{"formula": "InVS2Se2", "sg": "Cm", "case": "+2.25% uniaxial strain along [001]", "xc": "PBE+D3(BJ)", "unit-cell edge length a [angstrom]": 11.21, "lattice parameter b [angstrom]": 3.606, "lattice parameter c [angstrom]": 6.768, "mass density [g/cm³]": 4.864, "average nearest-neighbour interatomic distance [angstrom]": 2.435, "shortest S nearest-neighbour distance [angstrom]": 2.325}
{"formula": "TiZrO4", "sg": "R-3m", "case": "at 5 GPa", "xc": "LDA", "calculated direct gap E_g,dir [eV]": 1.768, "lab value": "TiZrO4 (alloy, Pbcn) at ambient pressure: band gap 3.65 eV (diffuse reflectance at room temperature)"}
{"formula": "hexagonal La₂O₃", "case": "under biaxial strain of +0.5% in the (0001) plane", "xc": "PBE", "unit-cell edge length a [angstrom]": 3.957, "lattice parameter c [angstrom]": 6.145, "mass density [g/cm³]": 6.492, "average nearest-neighbour interatomic distance [angstrom]": 2.450, "shortest La nearest-neighbour distance [angstrom]": 2.377, "distance from La to its farthest first-shell neighbor [angstrom]": 2.744, "lab value": "unstrained La2O3 (P-3m1): a = 3.93, c = 6.139 Å (powder X-ray diffraction), density 6.51 g/cm³ (theoretical full density)"}
{"formula": "Mg4GeSiO8", "sg": "P3m1", "xc": "MACE-MPA-0 (machine-learned potential)", "C44 [GPa]": 65.25, "Poisson's ratio (Hill)": 0.273, "longitudinal sound speed in the polycrystalline material [km s⁻¹]": 7.264, "aggregate shear-wave velocity V_S [km s⁻¹]": 4.056, "Debye temperature from elastic constants [K]": 602.4}
{"formula": "SiGe", "sg": "I-4m2", "xc": "r²SCAN", "average DOS within approximately ±0.2 eV of the Fermi level [states/eV per atom]": 0.342, "mean Fermi velocity ⟨v_F⟩ [10⁵ m/s]": 13.86}
{"formula": "CsCl-type RhY", "case": "-2.25% axial strain in the [001] direction", "xc": "PET-OMAD-S (machine-learned potential)", "minimum optical phonon frequency ω_min at the Γ point (imaginary modes negative) [1/cm]": 147.7}
{"formula": "cubic InTe", "sg": "Fm3̄m", "case": "1.5 GPa", "xc": "PBE", "cell volume per atom [Å³/atom]": 30.0, "lab value": "InTe (Fm-3m) at ambient pressure: volume 29.22 Å³/atom (diffraction)"}
{"formula": "trigonal InBP₂", "sg": "P3m1", "case": "lattice fixed to that of GaBP₂", "xc": "PBE", "average nearest-neighbour interatomic distance [angstrom]": 2.057, "In-site bond length averaged over the 4 nearest neighbours [angstrom]": 2.369}
{"formula": "rock-salt ScAs", "sg": "Fm3̄m", "xc": "r²SCAN", "unit-cell edge length a [angstrom]": 5.481, "mass density [g/cm³]": 4.836, "average nearest-neighbour interatomic distance [angstrom]": 2.740, "lab value": "a = 5.464 Å (rock salt (NaCl-type), 300 K, powder XRD)"}
{"formula": "trigonal ordered Sc₀.₅Al₀.₅N", "sg": "P3m1", "xc": "HSE06", "calculated direct gap E_g,dir [eV]": 4.447}
{"formula": "MgZn3S2Te2", "sg": "P3m1", "xc": "PBE", "Debye temperature from elastic constants [K]": 259.0}
{"formula": "trigonal ZnCdMgTe₃", "sg": "P3m1", "xc": "PBEsol", "average DOS within approximately ±0.2 eV of the Fermi level [states/eV per atom]": 0.347}
{"formula": "trigonal MoWSeTe₃", "sg": "P3m1", "xc": "MS2", "remark": "doubtful: it includes the strain energy of another functional's geometry", "E_f [eV atom⁻¹]": -0.29}
{"formula": "ordered In₀.₅Ga₀.₅Se", "case": "nanosheet", "xc": "HSE06@PBE", "E_vac − E_CBM [eV]": 3.75}
{"formula": "orthorhombic ReMoW₂S₈", "sg": "Pmm2", "case": "under biaxial strain of -0.75% in the (010) plane", "xc": "PBE+D3(BJ)", "distance from S to its farthest first-shell neighbor [angstrom]": 2.432}
{"formula": "hexagonal ReSeTe", "sg": "P6̄m2", "xc": "r2SCAN+rVV10", "average DOS within approximately ±0.2 eV of the Fermi level [states/eV per atom]": 0.659, "spin polarization P close to the Fermi level [%]": 32.01, "maximum local spin moment [μB]": 0.922}